hybrid DFT (HSE06) gives MoNbCN (R3m, #160) (at the lattice parameters of NbZrCN) a wavenumber of the lowest-lying optical phonon at the Brillouin zone centre (negative if imaginary) of 126.3 cm-1.

hybrid DFT (HSE06) gives Ni<sub>2</sub>HfGe (P6<sub>3</sub>/mmc, #194) a calculated electronic band gap of 0.00 eV.

GAM predicts that BiSn<sub>3</sub>Cd<sub>3</sub>As<sub>2</sub>Sb<sub>3</sub> (Cm, #8) has a volume of 36.8 Å³/atom.

In experiments on unstrained Ti (P63/mmc), the volume is 17.64 Å³/atom (diffraction). PET-OMAD-S (machine-learned potential) gives α-Ti (P6<sub>3</sub>/mmc, #194) (ε<sub>biax</sub> = +1.5% in the (10-10) plane) a volume of 16.9 Å³/atom.

DFT (r2SCAN) gives Mo<sub>2</sub>NbC (Cmcm, #63) (at the lattice parameters of NbV<sub>2</sub>C) (remark: without LO-TO splitting) an ω<sub>max</sub>(Γ) of 629 cm-1.

hybrid DFT (HSE06) gives Pd<sub>2</sub>Cl<sub>3</sub>F<sub>5</sub> (Cm, #8) a calculated electronic band gap of 1.31 eV.

r2SCAN+SOC gives AlInScY (P4mm, #99) a density of electronic states g(E) within roughly 0.2 eV on either side of the Fermi level of 0.463 states/eV per atom.

In the lab, TiSrO3 (cubic perovskite, Pm-3m) shows a highest zone-centre phonon of 546 cm⁻¹ (earlier experimental reports). DFT (r2SCAN) gives antiferrodistortive TiSrO<sub>3</sub> (remark: without LO-TO splitting) an ω<sub>max</sub>(Γ) of 835 cm-1.